DFT results

Mn₅Pd₆In in P2/m
functional: DFT (r2SCAN)
occupation n_5p per In atom: 2.6
DOS-weighted average of E − EF over occupied In 5p states: -3.82 eV

BiFe(SeO₃)₃ in P2₁2₁2₁
functional: r2SCAN+U
elastic modulus c11: 64.2 GPa
elastic modulus c12: 41.6 GPa
elastic modulus c13: 35.3 GPa
elastic modulus c22: 88.7 GPa
elastic modulus c23: 20.6 GPa
elastic modulus c33: 61.8 GPa

EuSnSi₃O₉ in P6̄c2
functional: DFT (r2SCAN)
mean Bader effective charge QB of Eu: 1.71 e
mean Bader effective charge QB of Sn: 2.69 e
mean Bader effective charge QB of Si: 3.33 e
mean Bader effective charge QB of O: -1.60 e

Hg3AsO4 in P21/c
functional: DFT (r2SCAN)
atomic volume: 17.4 A^3/atom
measured: volume 16.99 Å³/atom (diffraction)

Sr₂NdCu₂GaO₇ in Ima2
functional: DFT (r2SCAN)
bulk modulus: 126 GPa

ScZr₂Ru₄Ga in R3̄m
functional: DFT (r2SCAN)
occupation n_3d per Sc atom: 1.8
DOS-weighted average of E − EF over occupied Sc 3d states: -2.09 eV
occupation n_4d per Zr atom: 2.9
DOS-weighted average of E − EF over occupied Zr 4d states: -2.54 eV
occupation n_4d per Ru atom: 7.5
DOS-weighted average of E − EF over occupied Ru 4d states: -2.08 eV

CsHPO3F in P-1
functional: DFT (r2SCAN)
H NQCC (absolute value): 0.141 MHz
H NQR frequency ν_NQR (highest line): 0.111 MHz
EFG tensor eigenvalue Vzz for P: 7.57 ×10²¹ V/m²
EFG asymmetry parameter η at the P site: 0.98
EFG tensor eigenvalue Vzz for F: 16.6 ×10²¹ V/m²
EFG asymmetry parameter η at the F site: 0.05

KNaMn₂F₆ in Cm
functional: r2SCAN+U
electron effective mass m*: 0.54 mₑ

W₂O₃(PO₄)₂ in Pnnm
functional: DFT (r2SCAN)
hole eff. mass (a direction): 3.3 mₑ
hole effective mass along the b axis: 3.9 mₑ
c-axis hole mass mh,c: 18 mₑ

Ca₄Nb₂O₉ in P1̄
functional: DFT (r2SCAN)
atomic volume: 12.8 A^3/atom

Ba₄LuIr₃O₁₂ in R3̄m
functional: DFT (r2SCAN)
occupation n_5d per Ir atom: 6.6
DOS-weighted average of E − EF over occupied Ir 5d states: -4.22 eV
occupation n_2p per O atom: 5.0
DOS-weighted average of E − EF over occupied O 2p states: -3.84 eV

EuGdAgTe₃ in P2₁/m
functional: hybrid DFT (HSE06)
calculated Eg^dir: 0.82 eV

Al2GeS4 in C2/m
functional: DFT (r2SCAN)
ΔEf: -0.88 eV atom⁻¹

Ba₂HgS₃ in Pnma
functional: r2SCAN+rVV10
calculated band gap Eg: 1.78 eV

PaPuVO6 in P-31c
functional: DFT (r2SCAN)
300 K effective density of valence-band states NV: 7.6e+20 per cm³
VB1–VB2 splitting in the spin channel of the VBM: 0.00 eV
splitting between the highest spin-up and highest spin-down valence states: 1.92 eV

Na₂Fe₃(PO₄)₃ in C2/c
functional: r2SCAN+U
mean Bader effective charge QB of Na: 0.90 e
mean Bader effective charge QB of Fe: 1.72 e
mean Bader effective charge QB of P: 3.88 e
mean Bader effective charge QB of O: -1.55 e